Computed values

Pd3In (space group Pm-3m) by r²SCAN → average volume per atom 16 Å³ per atom
Sc3BiO6 (space group R3) by SCAN → average volume per atom 13 Å³ per atom
α-quartz SiO2 (space group P3121) by SevenNet-l3i5+D3(BJ) (machine-learned potential) → average volume per atom 13 Å³ per atom [experimental value: volume 13.03 Å³/atom (diffraction)]
Janus PtSSe (space group P3m1) by PBE+D3(BJ) → average volume per atom 18 Å³ per atom
Ta3VNb2N6 (space group P31m) by PET-OMat-S (machine-learned potential) → average volume per atom 11 Å³ per atom
ordered FeGe0.5Si0.5 (space group P21) by MACE-MPA-0 (machine-learned potential) → average volume per atom 12 Å³ per atom
tetragonal NaTaO3 (space group P4/mbm) by MACE-MPA-0+D3(BJ) (machine-learned potential) → average volume per atom 12 Å³ per atom [experimental value: NaTaO3 (Pnma): volume 12.54 Å³/atom (diffraction)]
NaAg2CuI4 (space group P-42m) by r²SCAN → average volume per atom 35 Å³ per atom
Si-XII by r²SCAN → average volume per atom 18 Å³ per atom [experimental value: Si (Fd-3m): volume 20.02 Å³/atom (300 K, diffraction)]
RuIr5 (space group C2/m) by LDA → average volume per atom 14 Å³ per atom
CaZn3Se4 (space group Amm2) by PBE → average volume per atom 28 Å³ per atom
CaHfO2F2 (space group R3m) by SevenNet-0+D3(BJ) (machine-learned potential) → average volume per atom 12 Å³ per atom
Ga5As4Sb (space group R3m) by PBE → average volume per atom 25 Å³ per atom
KO3Cl phase II (space group R3m) by PBEsol → average volume per atom 16 Å³ per atom [experimental value: KO3Cl (P21/m): volume 17.05 Å³/atom (diffraction)]
Ag3In4Sb (space group Pm) by PBEsol → average volume per atom 23 Å³ per atom
TiSiO4 (space group Cmmm) by MACE-MPA-0 (machine-learned potential) → average volume per atom 9 Å³ per atom